Simulation summary

| Compound | Space group | Case | Theory | Remark | Result | observed |
|---|---|---|---|---|---|---|
| CuAuGa2S4 | I-4, no. 82 | - | PET-MAD-S 1.6 (machine-learned potential) | without LO-TO splitting | highest phonon wavenumber at q = 0 (without LO–TO splitting) 356 cm-1 | - |
| ordered ZrMo0.5W0.5Ge2Si2 | C222, no. 21 | - | DFT (r2SCAN) | - | ΔHf -0.26 eV atom⁻¹ | - |
| ReB2 | R-3m | -0.8% biaxial strain in the (10-10) plane | DFT (r2SCAN) | - | atomic volume 8.8 A^3/atom | unstrained ReB2 (P63/mmc): volume = 9.08 Å³/atom (diffraction) |
| Ga2AlPSb2 | P3m1, no. 156 | - | r²SCAN+SOC | doubtful: it includes the strain energy of another functional's geometry | ΔHf -0.26 eV atom⁻¹ | - |
| TaRhZn2 | P4mm, no. 99 | - | DFT (r2SCAN) | - | density of electronic states g(E) within roughly 0.2 eV on either side of the Fermi level 0.319 states/eV per atom; Fermi-surface average of vF 3.049 10⁵ m/s; Drude ħω_p (rms average over x, y and z) 2.737 eV; intraband plasma energy for polarisation parallel to the basal plane 2.642 eV; Drude plasma energy ħω_p along the c axis 2.920 eV; direction-averaged resistivity scaling figure of merit (ρ0λ) 30.75 10⁻¹⁶ Ω m² | - |
| Rb6Te2SeS | P3 | - | PET-MAD-S 1.6 (machine-learned potential) | - | ΔHf -1.19 eV atom⁻¹ | - |
| Mg3TiRh4 | R-3m | - | DFT (LDA) | - | atomic volume 14.1 A^3/atom | - |
| Mg3BeSTe3 | R3m | - | PET-OMat-S (machine-learned potential) | - | ΔHf -0.82 eV atom⁻¹ | - |
| ordered W0.75Mo0.25S2 | Pmm2, no. 25 | - | rVV10 | - | atomic volume 18.6 A^3/atom | - |
| Ti2N | R-3m, no. 166 | P = 8 GPa | SCAN+rVV10 | - | atomic volume 11.9 A^3/atom | Ti2N (I41/amd) at ambient pressure: volume = 12.58 Å³/atom (diffraction) |
| SrCaNI | P-3m1, no. 164 | -1% biaxial strain parallel to (0001) | DFT (r2SCAN) | - | energy relative to the unstrained structure 1.953 meV atom⁻¹; average of the two in-plane principal stresses (tension taken as positive) -1.280 GPa | - |
| W3Fe5 | P4/mmm, no. 123 | P = 4.5 GPa | LDA (VWN) | - | density of electronic states g(E) within roughly 0.2 eV on either side of the Fermi level 0.884 states/eV per atom; spin polarization ratio near the Fermi energy 2.34 %; largest local magnetic moment (spin contribution) 1.954 μ_B | - |